rhombohedral CrMoCSi in R3m | SevenNet-l3i5 (machine-learned potential) | shear modulus (Hill average) 45.41 GPa | Young's modulus (Hill average) 126.4 GPa | elastic constant C11 233.2 GPa | elastic constant C12 154.3 GPa | elastic constant C13 170.3 GPa | elastic constant C33 340.7 GPa
H12CuSiN2O6 in P-1 | SevenNet-0+D3(BJ) (machine-learned potential) | shear modulus (Hill average) 25.74 GPa | Young's modulus (Hill average) 65.47 GPa | Poisson's ratio (Hill average) 0.272
AuCu3Sn4 in P2/m | SevenNet-l3i5 (machine-learned potential) | shear modulus (Hill average) 18.37 GPa | Young's modulus (Hill average) 50.89 GPa
orthorhombic ZrSi4C5 in Imm2 | PET-MAD-S 1.6 (machine-learned potential) | shear modulus (Hill average) 119.3 GPa | Young's modulus (Hill average) 296.7 GPa
zinc-blende ZnSe in F-43m | r²SCAN | shear modulus (Hill average) 29.13 GPa | Young's modulus (Hill average) 75.99 GPa | elastic constant C11 90.70 GPa | elastic constant C12 51.67 GPa | elastic constant C44 38.11 GPa [experiment: shear modulus = 28.5 GPa (polycrystal), Young's modulus = 69 GPa, C11 = 80.96 GPa (single crystal), C12 = 50.6 GPa (295 K, ultrasonic pulse echo), C44 = 44.1 GPa (cubic ZnS structure)]
trigonal Sn6C5Ge in P3m1 | SevenNet-0 (machine-learned potential) | shear modulus (Hill average) 44.71 GPa | Young's modulus (Hill average) 118.8 GPa | elastic constant C11 207.7 GPa | elastic constant C12 92.40 GPa | elastic constant C13 77.52 GPa | elastic constant C33 150.2 GPa
tetragonal AuBr (gold(I) bromide) in P4_2/ncm | optB88-vdW | shear modulus (Hill average) 8.27 GPa | Young's modulus (Hill average) 21.88 GPa | elastic constant C11 30.98 GPa | elastic constant C12 20.96 GPa | elastic constant C13 15.25 GPa
rhombohedral ZrNiSi4 in R-3m | PET-OMat-S (machine-learned potential) | shear modulus (Hill average) 62.68 GPa | Young's modulus (Hill average) 160.4 GPa | elastic constant C11 192.9 GPa | elastic constant C12 97.27 GPa | elastic constant C13 63.54 GPa | elastic constant C33 259.5 GPa
rhombohedral ZnGePAs in R3m | PET-OMat-S (machine-learned potential) | shear modulus (Hill average) 23.07 GPa | Young's modulus (Hill average) 61.26 GPa | elastic constant C11 91.15 GPa | elastic constant C12 57.59 GPa | elastic constant C13 31.42 GPa | elastic constant C33 111.1 GPa
tetragonal CsRbCl2 in P4/mmm | PBE+D3(BJ) | shear modulus (Hill average) 10.84 GPa | Young's modulus (Hill average) 27.12 GPa | elastic constant C11 31.79 GPa | elastic constant C12 15.22 GPa | elastic constant C13 7.45 GPa
orthorhombic InGaPSb in Pmm2, using the InGaPAs cell parameters | PET-OMat-S (machine-learned potential) | shear modulus (Hill average) 24.74 GPa | Young's modulus (Hill average) 67.51 GPa
orthorhombic HfZr3O8 in Immm | MACE-MPA-0 (machine-learned potential) | shear modulus (Hill average) 89.98 GPa | Young's modulus (Hill average) 234.6 GPa
monoclinic Mg2HgIn2Ga in Pm | MACE-MPA-0 (machine-learned potential) | shear modulus (Hill average) 5.94 GPa | Young's modulus (Hill average) 16.93 GPa | Poisson's ratio (Hill average) 0.426 | longitudinal speed of sound in a polycrystal 2.636 km/s | transverse speed of sound in a polycrystal 0.949 km/s | elastic Debye temperature 112.8 K
L12 TiAl3 in Pm-3m | PET-OMat-S (machine-learned potential) | shear modulus (Hill average) 64.46 GPa | Young's modulus (Hill average) 159.4 GPa | elastic constant C11 172.3 GPa | elastic constant C12 65.33 GPa | elastic constant C44 73.03 GPa | Poisson's ratio (Hill average) 0.237 [experiment: TiAl3 (I4/mmm): Young's modulus = 217 GPa; TiAl3 (tI8, I4/mmm): shear modulus = 93 GPa (polycrystal, average of single-crystal constants); TiAl3 (I4/mmm): Poisson's ratio = 0.16 (single crystal)]
SnTiS4 in P-3m1 | PBE+D3(BJ) | shear modulus (Hill average) 26.17 GPa | Young's modulus (Hill average) 64.48 GPa | elastic constant C11 138.9 GPa | elastic constant C12 31.91 GPa | elastic constant C13 12.57 GPa
BiSbSTe2 in R3m | MACE-MPA-0+D3(BJ) (machine-learned potential) | shear modulus (Hill average) 18.36 GPa | Young's modulus (Hill average) 46.57 GPa | elastic constant C11 70.14 GPa | elastic constant C12 20.43 GPa | elastic constant C13 24.29 GPa | elastic constant C33 36.52 GPa
cubic barium stannate in Pm-3m | GGA-PBEsol | shear modulus (Hill average) 96.79 GPa | Young's modulus (Hill average) 238.8 GPa | elastic constant C11 280.1 GPa | elastic constant C12 84.21 GPa | elastic constant C44 96.01 GPa [experiment: shear modulus = 99.9 GPa (ceramic, 298 K, 95% dense), Young's modulus = 244 GPa (cubic, ceramic, 298 K, about 95% dense)]
tetragonal SrGdCuO4 in I4mm | MACE-MPA-0 (machine-learned potential) | shear modulus (Hill average) 61.52 GPa | Young's modulus (Hill average) 160.0 GPa | elastic constant C11 216.8 GPa | elastic constant C12 56.63 GPa | elastic constant C13 112.5 GPa | elastic constant C33 219.1 GPa
cubic hafnium oxide in Fm-3m | SevenNet-l3i5 (machine-learned potential) | shear modulus (Hill average) 111.1 GPa | Young's modulus (Hill average) 290.6 GPa | elastic constant C11 542.7 GPa | elastic constant C12 106.8 GPa | elastic constant C44 68.21 GPa | Poisson's ratio (Hill average) 0.308 [experiment: HfO2 (P21/c): shear modulus = 109.2 GPa (powder, sonic resonance at room temperature); HfO2 (monoclinic, P21/c): Young's modulus = 246 GPa (ceramic, 298 K); HfO2 (phase not stated): Poisson's ratio = 0.25 (bulk value)]
orthorhombic InOH in Fddd | GGA-PBE | shear modulus (Hill average) 52.41 GPa | Young's modulus (Hill average) 134.9 GPa
monoclinic Cd4HgZnS6 in Cm | SevenNet-0 (machine-learned potential) | shear modulus (Hill average) 15.82 GPa | Young's modulus (Hill average) 43.26 GPa | Poisson's ratio (Hill average) 0.367 | longitudinal speed of sound in a polycrystal 3.899 km/s | transverse speed of sound in a polycrystal 1.786 km/s | elastic Debye temperature 204.0 K
tetragonal GeSi4C5 in I-4m2, using the PbSi4C5 cell parameters | PET-MAD-S 1.6+D3(BJ) (machine-learned potential) | shear modulus (Hill average) 157.1 GPa | Young's modulus (Hill average) 347.6 GPa | elastic constant C11 384.7 GPa | elastic constant C12 -9.94 GPa | elastic constant C13 65.07 GPa | elastic constant C33 314.2 GPa
Mo in Im-3m | SevenNet-l3i5 (machine-learned potential) | shear modulus (Hill average) 32.81 GPa | Young's modulus (Hill average) 94.63 GPa | elastic constant C11 376.2 GPa | elastic constant C12 219.3 GPa | elastic constant C44 16.63 GPa | Poisson's ratio (Hill average) 0.442 [experiment: shear modulus = 125 GPa (bcc, polycrystal), Young's modulus = 324 GPa (bcc), C11 = 463.7 GPa (single crystal, 273 K), C12 = 172 GPa (bcc, single crystal, 300 K, adiabatic), C44 = 109 GPa (single crystal, 293 K), Poisson's ratio = 0.307]
cubic ZrPtGe in F-43m | PET-MAD-S 1.6+D3(BJ) (machine-learned potential) | shear modulus (Hill average) 54.80 GPa | Young's modulus (Hill average) 146.6 GPa | elastic constant C11 203.5 GPa | elastic constant C12 123.2 GPa | elastic constant C44 67.53 GPa | Poisson's ratio (Hill average) 0.337
trigonal Sn3C2Ge in P3m1 | MACE-MPA-0 (machine-learned potential) | shear modulus (Hill average) 22.10 GPa | Young's modulus (Hill average) 60.77 GPa | elastic constant C11 117.6 GPa | elastic constant C12 62.09 GPa | elastic constant C13 66.21 GPa | elastic constant C33 106.8 GPa
Li4AgF5 in R-3m | PET-MAD-S 1.6 (machine-learned potential) | shear modulus (Hill average) 17.63 GPa | Young's modulus (Hill average) 49.00 GPa | elastic constant C11 131.8 GPa | elastic constant C12 47.32 GPa | elastic constant C13 36.41 GPa | elastic constant C33 163.3 GPa
Pd2GeSi in Pmma | PET-OMat-S (machine-learned potential) | shear modulus (Hill average) 39.88 GPa | Young's modulus (Hill average) 108.9 GPa
tetragonal Ge (germanium) in P4_32_12 | GFN1-xTB (tight binding) | shear modulus (Hill average) 38.20 GPa | Young's modulus (Hill average) 94.24 GPa | energy relative to the P63/mmc structure 145.6 meV/atom | Poisson's ratio (Hill average) 0.234 | Vickers hardness (empirical estimate) 5.768 GPa [experiment: Ge (Fd-3m): shear modulus = 54.8 GPa, Young's modulus = 132 GPa, Vickers hardness = 7.5 GPa (single crystal, 300 K); Ge (diamond, Fd-3m): Poisson's ratio = 0.26 (300 K)]
3C-silicon carbide in F-43m | MEAM (force field) | shear modulus (Hill average) 131.2 GPa | Young's modulus (Hill average) 330.8 GPa | energy relative to the wurtzite structure -8.50 meV/atom | Poisson's ratio (Hill average) 0.261 | Vickers hardness (empirical estimate) 19.81 GPa | longitudinal speed of sound in a polycrystal 11.23 km/s [experiment: shear modulus = 191 GPa (β), Young's modulus = 410 GPa (3C, polycrystal), Poisson's ratio = 0.14 (3C (β)), microindentation hardness = 2500 kgf/mm² (β, cubic), longitudinal speed of sound = 11.2 km/s (cubic)]
cubic CaB6 (calcium hexaboride) in Pm-3m | GGA-PBEsol | shear modulus (Hill average) 84.16 GPa | Young's modulus (Hill average) 213.4 GPa | elastic constant C11 440.4 GPa | elastic constant C12 9.61 GPa | elastic constant C44 39.40 GPa | Poisson's ratio (Hill average) 0.268 [experiment: Young's modulus = 452 GPa (CaB6 type)]
rhombohedral ScGaO3 in R32 | MACE-MPA-0 (machine-learned potential) | shear modulus (Hill average) 76.41 GPa | Young's modulus (Hill average) 200.4 GPa | elastic constant C11 304.9 GPa | elastic constant C12 140.8 GPa | elastic constant C13 112.1 GPa | elastic constant C33 264.6 GPa
STAS (Sr3Al3Si2TaO14), using the Sr3Ga3Si2TaO14 cell parameters | SevenNet-l3i5+D3(BJ) (machine-learned potential) | shear modulus (Hill average) 49.85 GPa | Young's modulus (Hill average) 125.9 GPa | elastic constant C11 141.4 GPa | elastic constant C12 52.18 GPa | elastic constant C13 58.55 GPa | elastic constant C33 180.5 GPa